crystal, symmetry, system, theory, remark, result, lab value
GeSiO4, P21, "+1.6% biaxial strain in the (001) plane, other dimensions held", revPBE+D3(BJ), -, theoretical electronic band gap 4.26 eV, -
Ti4Co5Ni, P4/mmm, +0.5% biaxial strain in the (110) plane, DFT-PBEsol, doubtful, D(E) averaged from about 0.2 eV below to about 0.2 eV above EF 1.159 states/eV per atom; maximum local spin moment 0.445 μ_B, -
Na2TaNbO6, "Fm-3m, cubic", -, DFT-PBEsol, -, lowest optical-branch frequency at the BZ center (negative for an imaginary mode) -120.0 cm^-1, -
ZrW3TiC5, "R3m, rhombohedral", (0001) plane strained biaxially by +1.2%, DFT-r2SCAN, -, D(E) averaged from about 0.2 eV below to about 0.2 eV above EF 0.395 states/eV per atom, -
YTaO4, Cmmm, -, DFT-PBEsol, doubtful, effective mass of electrons 0.85 m0, -
GaAlBi2, "Cm, monoclinic", -, MACE-MPA-0 (machine-learned potential), -, ΔEf 0.04 eV per atom, -
AuCd3, "Pm-3m, cubic", (001) plane strained biaxially by +1.6%, vdW-DF-cx, -, theoretical electronic band gap 0.00 eV, -
CaF2-type PtIn2, -, -, DFT (LDA), -, V/N 20.8 A^3/atom, volume = 21.48 Å³/atom (diffraction)
PbSi3C3Sn, P3m1, -1.6% biaxial strain in the (0001) plane, r2SCAN+rVV10, -, V/N 14.6 A^3/atom, -
rock-salt MgSe, Fm-3m, -, GW (G0W0@PBEsol), -, theoretical minimum direct band gap 3.883 eV, "MgSe (zincblende, F-43m): band gap = 4.0 eV"
InGaNSb, "R3m, rhombohedral", uniaxial strain ε = -2.4% along [0001], DFT-PBEsol, doubtful, average Fermi velocity 4.185 10⁵ m/s; E(ε) − E(0) 3.942 meV/atom, -
Ga2TeSe, "P-3m1, trigonal", (0001) plane strained biaxially by +2%, GLLB-SC, -, theoretical minimum direct band gap 0.537 eV, "GaTe0.5Se0.5 (alloy, monoclinic, C2/m): band gap = 1.8 eV (nanostructure, photoluminescence)"
Ag2CuSn, "Pm, monoclinic", -, MACE-MPA-0 (machine-learned potential), -, polycrystalline shear modulus in the Voigt-Reuss-Hill approximation 18.91 GPa; Hill Young's modulus EH 52.30 GPa, -
CuSn4, "Ccce, orthorhombic", -, SCAN, -, D(E) averaged from about 0.2 eV below to about 0.2 eV above EF 0.393 states/eV per atom, -
Ge4OS3, "Pm, monoclinic", -, GW (G0W0@PBE), -, theoretical minimum direct band gap 1.772 eV, -
Cs2LiAlI6, "P4/mmm, tetragonal", -, MACE-MPA-0 (machine-learned potential), -, bulk modulus B 13 GPa, -
Nb8C3N5, "Pmmm, orthorhombic", (001) plane strained biaxially by +1%, PET-MAD-S 1.6 (machine-learned potential), -, V/N 11.2 A^3/atom, -
Ba2FeWO6, "Fm-3m, cubic", (001) plane strained biaxially by +1%, DFT-PBE, -, D(E) averaged from about 0.2 eV below to about 0.2 eV above EF 0.236 states/eV per atom; spin polarization ratio near the Fermi energy -100 %; maximum local spin moment 3.706 μ_B, "unstrained Ba2FeWO6 (I4/m): ordered moment = 3.49 μB (for Fe, 10 K, neutron powder diffraction)"
CoIrCuAl, "I-4m2, tetragonal", -, SevenNet-l3i5 (machine-learned potential), -, second-order elastic constant C44 73.42 GPa; ν (Hill average) 0.401, -
PtNiCu2Al4, Pmmm, "+2% biaxial strain in the (001) plane, other dimensions held", DFT-PBE, -, theoretical electronic band gap 0.00 eV, -
AgIn5S8, F-43m, -, DFT-PBEsol, -, lattice parameter along the a axis 10.80 Å; density 4.941 g/cm^3; average nearest-neighbor distance 2.510 Å; shortest S nearest-neighbour distance 2.462 Å; d_max from S to its first coordination shell 2.674 Å, "AgIn5S8 (spinel, Fd-3m): density = 4.85 g/cm³ (directly measured, not X-ray)"
Sn2Si3, "R-3m, rhombohedral", -, DFT-r2SCAN, -, V/N 25.6 A^3/atom, -
PbNb2O6, R3, "+1% biaxial strain in the (0001) plane, other dimensions held", HSE06@PBE, -, theoretical minimum direct band gap 4.557 eV, -
rocksalt zirconium nitride, "Fm-3m, cubic", (001) plane strained biaxially by +1.6%, WC, without LO-TO splitting, highest optical phonon frequency at Γ 501 cm^-1, -